the Co2TaB2 (116) surface in #139 (ISPIN = 1) was studied in DFT-r2SCAN, where its specific surface energy equals 3.3 J m⁻².
GaNi2 in #194 was studied in PBEsol+DMFT at 600 K with a fixed double counting, paramagnetic, where its DMFT gap in the paramagnetic phase equals 0.0 eV, its m*/m_band (DMFT) equals 1.42, its linear specific-heat coefficient γ (DMFT, per f.u.) equals 3.6 mJ/(mol K²), its largest instantaneous local magnetic moment along one axis from DMFT equals 1.01 μ_B and its largest dynamically screened local magnetic moment along a single axis in the paramagnetic phase (DMFT) equals 0.10 μ_B.
Within DFT-r2SCAN, the wurtzite-derived Mg2SbN3 (001) surface (remark: may be polar) is found to have a specific surface energy of 1.7 J m⁻².
Within PBEsol+DMFT at 600 K with no U on the anions, paramagnetic, pyrochlore In2Mn2O7 (double counting: following, bands: pbesol, kelvin: 600) is found to have a DMFT gap in the paramagnetic phase of 1.16 eV, a largest dynamically screened local magnetic moment along a single axis in the paramagnetic phase (DMFT) of 2.88 μ_B and a largest instantaneous local magnetic moment along one axis from DMFT of 3.12 μ_B.
A15 V3Pd in Pm-3n was studied in DFT-PBEsol, where its bulk modulus B_0 equals 216 GPa.
η-carbide-type Co3W3N was studied in DFT-r2SCAN, where its formation energy per atom equals -0.1 eV per atom.
Within a photovoltaic cell's simulation (drift-diffusion, with HSE06's gap and AMSET on r2SCAN's bands), PbLiCl3 in #161 is found to have a photovoltaic efficiency η under lamplight of 0 %.
Within DFT-r2SCAN, CuPtPd2 in #65 is found to have a formation energy per atom of -0.1 eV per atom.
Bi3TiNd in #57 was studied in r2SCAN+rVV10 (remark: 4f moments left out), where its magnetic moment equals 0.0 Bohr magnetons per atom.
AgSbTe in #62 was studied in r2SCAN+rVV10, where its mean atomic volume equals 33 Å^3/atom.
the C4S2F12 (102) surface in #14 was studied in r2SCAN+D4, where its specific surface energy equals 0.1 J m⁻².
Within DFT-r2SCAN, the Pd2LaGeSb (101) surface in #129 is found to have a WF of 3.3 eV.
CaSr4Cl10 in #71 was studied in diffusion Monte Carlo on cohesion (with LDA's fixed nodes, against r2SCAN+rVV10), where its DMC correction to the cohesive energy equals -0.15 eV per atom.
Cd4Se3S in #31 was studied in r2SCAN+rVV10, where its calculated electronic band gap equals 1.2 eV.
Within r2SCAN+rVV10, Al2MnTe4 in #121 is found to have a density of 4.70 g/cm3, a ΔE vs. competing phases of 11 meV atom⁻¹ and a crystal binding energy relative to isolated atoms of 3.53 eV per atom.
The (110) surface of monoclinic Ga2S3 in Cc was studied in DFT-r2SCAN (remark: may be polar), where its specific surface energy equals 0.5 J m⁻².
the Au2Rb6Se (121) surface in #71 was studied in r2SCAN+rVV10, where its WF equals 1.9 eV.
Experimentally, MnSnO3 (R-3) has a volume of 12.02 Å³/atom (diffraction). Within r2SCAN+U, ilmenite-type manganese metastannate is found to have a mean atomic volume of 12 Å^3/atom.
the NbSe4 (110) surface in #124 was studied in DFT-r2SCAN, where its WF equals 4.2 eV.
Within DFT-r2SCAN, Ba2O(OH)2 in C2/m is found to have a density of 5.02 g/cm3, a ΔE vs. competing phases of 19 meV atom⁻¹ and a crystal binding energy relative to isolated atoms of 4.62 eV per atom.
Ga3Ir2La in #63 was studied in DFT-r2SCAN, where its formation energy per atom equals -0.7 eV per atom.
Within r2SCAN+rVV10, monoclinic K2TeBr6 in P21/c is found to have a magnetic moment of 0.0 Bohr magnetons per atom.
Within DFT-r2SCAN, AgAsO2 in #4 is found to have a mean atomic volume of 16 Å^3/atom.
TaTi4B6 in #38 was studied in DFT-r2SCAN, where its modulus of rigidity equals 224 GPa and its tensile modulus equals 514 GPa.